formula; space group; system; experimental value; method; remark; theoretical energy band gap [eV]
TlHgInCl6; P312; -; -; DFT (PBEsol); -; 2.48
trigonal caesium hexafluorohafnate (Cs2HfF6); P-3m1; -; -; r2SCAN meta-GGA; -; 8.32
rhombohedral BaLuTe2; R-3m; -; -; HSE06 hybrid DFT; -; 0.00
tetragonal CaMgSe2; P4/mmm; -; -; B1WC; -; 2.27
Cu2GeSTeSe; P21; -; -; PBE0-1/3+SOC; -; 2.20
trigonal GeSi2; P-3m1; -; -; r2SCANh; -; 1.18
Al4NP2As; R3m; at 6 GPa; -; HSE06 hybrid DFT; -; 0.59
monoclinic CsSnFBr2; P21/m; at 1.5 GPa; -; HSE06 hybrid DFT; -; 3.65
rhombohedral Te2As2S; R-3m; -; -; BEEF-vdW; -; 0.64
trigonal B2NP; P3m1; +1.5% biaxial strain in the (11-20) plane; -; LC-ωPBE; -; 5.86
LaPtGaN; P4/nmm; -; -; HSE06 hybrid DFT; -; 0.00
CaMg5Se6; C2/m; +1% biaxial strain in the (100) plane, other dimensions held; -; HSE06 hybrid DFT; -; 2.94
A15 Ti3Ir; -; +2.4% biaxial strain in the (001) plane; unstrained Ti3Ir (A15, Pm-3n): band gap 0 eV (a metal, no gap); DFT (PBEsol); -; 0.00
orthorhombic Fr4BiAsN4; Fmm2; -; -; HSE06 hybrid DFT; -; 0.56
trigonal NbSn3S7Se; P3m1; -; -; HSE06 hybrid DFT; -; 0.00
tetragonal BeZnGe2N4; I-4; -; -; HSE06 hybrid DFT; -; 3.82
tetragonal Ba4SbTe2Cl; I4/mmm; -; -; DFT (PBEsol); -; 0.45
GaAl2B2P5; R3m; -; -; sX-LDA; -; 1.09
tetragonal HfMo2N; P4/nmm; -; -; HSE06 hybrid DFT; -; 0.00
tetragonal Li2CaOSe; P4/mmm; -; -; MS-PBEl; -; 3.04
triclinic In2Ga2Al2Sb5As; P1; -; -; evGW@r2SCAN; -; 0.98
rhombohedral Sn4SSe3; R-3m; -3.6% uniaxial strain along [1-100], other dimensions held; unstrained Sn4SSe3 (alloy, Pnma): band gap 0.99 eV (77 K); LC-ωPBE+SOC; doubtful: the cells may be in different spin or electronic states, so their differences needn't come from the stated change; 0.70
rhombohedral Mg2STe; R3m; -; -; DSH; -; 2.87
hexagonal Mo2Ga2C; P63/mmc; -; band gap 0 eV (metallic, no gap); HSE06 hybrid DFT; -; 0.00